First-principles data

r2SCAN+rVV10 run on Cu2PSe4F (C2/m) finished: net spin moment = 0.0 μ_B/atom
HSE06+D3 run on C28H26O2N8S16 (P-1) finished: heat of formation = 0.0 eV per atom
DFT-r2SCAN run on Sr2(C2O4)(O2) (Cmmm) finished: heat of formation = -1.9 eV per atom [measured: SrCO3 (strontianite, Pnma): formation enthalpy -291.9 kcal/mol (298 K)]
r2SCAN+rVV10 run on CaLaHfB3N6 (P-1) finished: K0 = 133 GPa
DFT-r2SCAN run on Ni3ScF15 (R32) finished: net spin moment = 0.0 μ_B/atom
DFT-r2SCAN run on WCoBe (Imma), (010) surface finished: WF = 4.4 eV
DFT-r2SCAN run on Cu2GaGe (P3m1) finished: volume per atom = 15 Å3/atom
r2SCAN+U run on Cu4FeAl3O8 (R-3m) finished: ρ_calc = 5.22 g/cm³, energy relative to competing phases = 14 meV/atom
DFT-HSE06 run on In3Al5As8 (C2) finished: volume per atom = 25 Å3/atom
DFT-HSE06 run on NaFeGeO4 (Pnma) finished: calculated band gap = 2.9 eV
r2SCAN+rVV10 run on Cu2CTe3 (P3121) finished: heat of formation = 0.3 eV per atom
DFT-r2SCAN run on BaTa3Zn5 (P-3m1) finished: volume per atom = 21 Å3/atom
PBEsol+DMFT at 600 K with a fixed double counting run on ThFe2GeC (P6_3/mmc) finished: proportion of states on the magnetic ions at the poorer edge of the DMFT band gap, defined as 0 if the gap is absent or set by a broad band = 0.00 %
DFT-r2SCAN run on K2MgGeTe4 (I-42m) finished: calculated band gap = 1.0 eV
DFT-PBEsol run on FePd2Ge3 (Pnma) finished: K0 = 149 GPa
r2SCAN+U run on SrMnGeO5 (C2/c) finished: net spin moment = 0.0 μ_B/atom
DFT-r2SCAN run on NiTi2S4 (C2/m) finished: heat of formation = -1.3 eV per atom
DFT-r2SCAN run on LaB6 (lanthanum hexaboride) (Pm-3m) finished: heat of formation = -0.6 eV per atom [measured: formation enthalpy -0.592 eV/atom (cubic hexaboride)]
r2SCAN+rVV10 run on Nb2SeS2 (P6322) finished: highest magnetic moment on any atom = 1.09 Bohr magnetons, μ0M = 0.00 T, min(E_non-FM) − EFM = -19 meV per magnetic atom
r2SCAN+U run on Mn3TiTc2O9 (Cc) finished: K0 = 201 GPa
DFT-r2SCAN run on Cs2AgBi (Cmcm) finished: heat of formation = -0.4 eV per atom
r2SCAN+rVV10 run on Cs3RbPb2SnSi (Cc) finished: ρ_calc = 4.85 g/cm³, energy relative to competing phases = 63 meV/atom, cohesive energy per atom = 2.49 eV per atom
DFT-r2SCAN run on TiCoGe (Pnma) finished: calculated band gap = 0.0 eV
r2SCAN+D4 run on La4SbO4I (C2/m) finished: K0 = 68 GPa
DFT-r2SCAN run on Ta2NbMn3 (P-3m1) finished: modulus of elasticity in shear = 121 GPa, E-modulus = 311 GPa
DFT-r2SCAN run on Gd2MgO4 (P2_1/m) (remark: the magnetic order is undecided) finished: net spin moment = 0.0 μ_B/atom
DFT-r2SCAN run on monoclinic zirconium oxide (P2_1/c) finished: volume per atom = 12 Å3/atom [measured: volume 11.73 Å³/atom (298 K, diffraction)]
an optimally tuned hybrid with spin-orbit coupling run on LuYMgSnO6 (P2_1) finished: calculated band gap = 6.7 eV
DFT-r2SCAN run on Ac2CoN2 (I4/mmm) finished: volume per atom = 19 Å3/atom
DFT-r2SCAN run on In2WN4 (I-42d) finished: ρ_calc = 7.31 g/cm³, cohesive energy per atom = 4.74 eV per atom
DFT-HSE06 run on W9O3N13 (Cm) finished: heat of formation = -0.6 eV per atom
spin-polarised G0W0 from HSE06 run on HgNi3O4 (P-3m1), start: HSE06 finished: onset of empty d states above EC in HSE06-based G0W0 = 3.65 eV